DFT results

1. barium strontium sulfide Ba2SrS3 [Immm]: r2SCAN+rVV10 formation energy -2.50 eV/atom
2. intermetallic SrMgScPt2 [I-4m2]: PET-OMat-S (machine-learned potential) formation energy -0.91 eV/atom
3. intermetallic Au2NiIn [I-4m2]: r2SCAN meta-GGA formation energy -0.07 eV/atom
4. Cd3Se2Te [P3m1]: MS-B86bl formation energy -0.52 eV/atom
5. calcium magnesium germanide CaMgGe [P4/nmm]: TPSS (remark: doubtful: it includes the strain energy of another functional's geometry) formation energy -0.60 eV/atom
6. InAl3P2As2 [Cmm2]: DFT (PBEsol) formation energy -0.42 eV/atom
7. intermetallic HfIrCu2 [P4/mmm]: vdW-DF3-opt2 formation energy -0.35 eV/atom
8. SnPbSTe [P2/m]: PET-OMat-S (machine-learned potential) formation energy -0.40 eV/atom
9. intermetallic CaPtAl [P-62m]: vdW-DF-cx formation energy -0.91 eV/atom
10. Hg6Se4TeS [Cm]: HSE06 hybrid DFT (remark: doubtful: it includes the strain energy of another functional's geometry) formation energy -0.29 eV/atom
11. GeSi2 [C2/m]: r2SCAN meta-GGA formation energy 0.01 eV/atom
12. WMoRh6 [P-6m2]: MACE-MPA-0 (machine-learned potential) formation energy -0.25 eV/atom
13. Bi2ZnCuY2O2 [P-4m2]: DFT-LDA formation energy -1.76 eV/atom
14. intermetallic AuPd2Sn [P3m1]: DFT-LDA (remark: doubtful: it includes the strain energy of another functional's geometry) formation energy 0.01 eV/atom
15. FePt (iron platinum) [P4/nmm]: r2SCAN meta-GGA (remark: doubtful: it relaxed to a cell whose proportions differ from the given one's by over 8%) formation energy -0.22 eV/atom; vs expt.: FePt (P4/mmm): formation enthalpy = -0.238 eV per atom (give or take 0.02)
16. intermetallic VCr7 [Pm-3]: RPA@r2SCAN formation energy 0.09 eV/atom
17. ordered Hf0.75Ti0.25Zn [Im-3m]: DFT-LDA (remark: doubtful: it includes the strain energy of another functional's geometry) formation energy -0.20 eV/atom
18. In2SbPS6 [Pmn2_1]: PET-OMAD-S (machine-learned potential) formation energy -0.37 eV/atom
19. CdAg2SiSe3Te [Cm]: SOGGA formation energy -0.23 eV/atom
20. In5Ga3P8 [R3m]: DFT-LDA (remark: doubtful: it includes the strain energy of another functional's geometry) formation energy -0.25 eV/atom
21. intermetallic CuPbBi [F-43m]: DFT (PBEsol) formation energy 0.12 eV/atom
22. Hf3Rh3Ni2B [P-62m]: HSE06 hybrid DFT formation energy -0.93 eV/atom
23. Sb3AlN3P [P3m1]: vdW-DF-cx (remark: doubtful: it includes the strain energy of another functional's geometry) formation energy 0.28 eV/atom
24. zinc nickel aluminum phosphide ZnNi4AlP [P4/mmm]: rVV10 formation energy -0.39 eV/atom